Calculated properties

PBE predicts that tetragonal BaFe2As2 (space group I4/mmm) (remark: doubtful) has a N(E) within ~0.4 eV of EF of 0.810 states/eV per atom.

r²SCAN+rVV10 predicts that the (100) surface plane of ordered Mg₀.₂Hg₀.₈Te (space group No. 119) (4.6 Å thick film) (remark: doubtful: it includes the strain energy of another functional's geometry) has a γ_surf of 0.25 J/m².

rev-vdW-DF2 predicts that AgCuAl₂ (space group No. 99) has a cell length a of 2.814 Å and a lattice parameter c of 7.698 Å.

PBEsol gives a (111)-oriented slab of Ni₃Fe (roughly 8 angstroms thick) a magnetic moment per atom of 1.18 Bohr magnetons per atom.

r2SCAN gives the (010) surface plane of Cd₃HgZnTe₅ (space group No. 8) (9.1 Å thick film) a calculated VBM–CBM gap of 1.71 eV.

r2SCAN predicts that SnPbSi₂Ge₄ (space group No. 8) has a B0 of 62 GPa.

r2SCAN gives In₃GaAlSb₅ (space group No. 6) a cell volume per atom of 32.7 Å^3/atom.

Experiment gives bulk PbI2 (P-3m1) a band gap of 2.55 eV (a direct gap, at about 4 K, from the exciton series). PBE0@PBE gives a 2D sheet of 2H-PbI₂ (number of layers: 2) a calculated lowest direct bandgap of 3.868 eV.

In experiments on BiOBr (P4/nmm), the band gap is 2.75 eV. PBEsol+D3 gives tetragonal BiOBr a calculated VBM–CBM gap of 1.99 eV.

PBEsol gives Pd₂AuSn₂ (space group No. 156) a ΔEf of -0.42 eV atom⁻¹.

r2SCAN predicts that HfSn₂SiO₈ (space group No. 65) has a calculated widest gap in the density of states around EF of 2.905 eV and a calculated electronic gap between occupied and empty levels of 2.905 eV.

WC predicts that Al₃Au (space group No. 221) has a calculated VBM–CBM gap of 0.00 eV.

SevenNet-0 (machine-learned potential) gives the (112̄0) surface plane of MgZnNF (space group No. 187) (3.5 Å thick film) a γ_surf of 0.49 J/m².

In experiments on bulk LaLuO3 (perovskite, Pnma), the optical gap is 5.6 eV. HSE06@PBE predicts that the (010) surface of LaLuO3 (space group P21/m) (5.6 Å film) has a calculated lowest direct bandgap of 4.079 eV.

When NbS2Cl2 (C2/m) is measured, a = 6.278, b = 11.091, c = 6.693 Å (crystal structure determination, on the paper's own axes). PBE+D3(BJ) gives NbS₂Cl₂ (space group No. 12) a cell length a of 6.209 Å, a lattice parameter b of 11.07 Å and a lattice parameter c of 6.598 Å.

PET-OMat-S (machine-learned potential) predicts that TiNbCN (space group No. 156) has a B0 of 250 GPa.